DFT results

compound	symmetry	system	experimental value	method	remark	result
fcc Ag	-	(001) surface, film thickness 8.1 Å	-	GGA-PBEsol	-	mean distance to the nearest neighbour 2.841 Å; distance between the film's outermost nuclei 6.020 Å; shortest distance between two atoms 2.841 Å
LuSiTi	P4/nmm	point defect O(i)^{0}, 24-atom supercell, elemental reference states	-	r²SCAN	-	formation energy -4.85 eV
FeB-type BTi	-	(001) surface, film thickness 6.7 Å	-	DFT-LDA	-	surface energy 3.56 J/m2
LaLuO3	P3m1	(11-20) surface, film thickness 7.5 Å	bulk LaLuO3 (perovskite, Pnma): optical gap 5.6 eV	SCAN	-	calculated band gap 3.32 eV
C3HfNbTa	P3m1	point defect Hf(Nb)^{0}, 24 atoms per supercell	-	GGA-PBEsol	-	density of states within about 0.4 eV of the Fermi level 0.279 states/eV per atom
CuO	P42/mmc	-	CuO (C2/c): volume 10.13 Å³/atom (diffraction)	GGA-PBE	-	volume 11.2 Å³/atom
LaGaTe3	P3m1	sheet, 1 layer	-	DFT-LDA	-	calculated band gap 0.00 eV
Sn2Re2AsS7	Cm	middle pair	-	DFT-LDA	-	density of states within about 0.4 eV of the Fermi level 0.302 states/eV per atom
S2Se6WZr3	P3m1	point defect V(Se)^{0} (site 6 of 6), 36 atoms per supercell	-	GFN1-xTB (tight binding)	doubtful: it relaxed to a cell whose proportions differ from the given one's by over 8%	density of states within about 0.4 eV of the Fermi level 0.518 states/eV per atom
Cr3STi3	Cm	(010) surface, film thickness 7.6 Å	-	PET-OMat-S (machine-learned potential)	-	surface energy 1.51 J/m2
C2SiZr	R3m	point defect Zr(Si)^{0}, 28 atoms per supercell	-	PBE0@PBE	-	calculated widest gap near the Fermi level 2.182 eV; calculated gap between filled and empty levels 2.182 eV
Ca2N	R-3m	(11-20) surface, film thickness 8.9 Å	-	DFT-LDA	-	density of states within about 0.2 eV of the Fermi level 0.340 states/eV per atom
ordered Mg0.2Cd0.2Zn0.6S	R3m	-	-	revPBE+D3(BJ)	-	mean electron effective mass 0.20 m_e
ClPZr	P3m1	point defect V(Cl)^{0}, 27-atom simulation cell, +2.4% equibiaxial strain parallel to (0001)	-	PBE+D3(BJ)	-	largest spin moment on one atom 0.063 μB
AuCaPdSi2	F222	-	-	r²SCAN	doubtful: it includes the strain energy of another functional's geometry	energy of mixing from CaPd2Si2 and CaAu2Si2 in the I4/mmm structure 4.102 meV/atom
HgSe6Zn5	Pm	point defect V(Se)^{0} (site 2 of 6), 24-atom supercell, elemental reference states	-	DFT-LDA	doubtful: it includes the strain energy of another functional's geometry	formation energy 4.14 eV
Al3As4Ga3P2	P3m1	point defect Si(Ga) (site 1 of 3), on 1 of 9 sublattice sites	-	MACE-MPA-0 (machine-learned potential)	-	substitution energy 0.54 eV
N2W	P-6m2	(11-20) surface, film thickness 7.2 Å	-	GGA-PBEsol	-	work function 3.94 eV
B2CoNi	Amm2	(110) surface, film thickness 5.2 Å	-	GGA-PBEsol	-	surface energy 2.16 J/m2
Ga4AlAs5	Cm	-	-	SevenNet-0+D3(BJ) (machine-learned potential)	-	volume 22.9 Å³/atom
ferrite (Fe)	-	point defect Ni(Fe), dopant: Ni, 12.5%	-	rSCAN	-	density of states within about 0.4 eV of the Fermi level 0.594 states/eV per atom; spin polarisation near the Fermi level -53.28 %; net spin moment of the cell 19.52 μB; largest spin moment on one atom 2.801 μB
ordered Mg0.25Zn0.75O	Pmm2	point defect V(O)^{0} (next to 2 Mg and 2 Zn), 32-atom supercell, elemental reference states	-	GGA-PBE	-	formation energy 4.66 eV
WMoO6	Pm	-	-	GGA-PBE	doubtful: it includes the strain energy of another functional's geometry	formation energy -1.99 eV/atom
HfN3TiZr	P3m1	point defect Zr(Ti)^{0}, 24-atom supercell, elemental reference states	-	GGA-PBEsol	-	formation energy 0.06 eV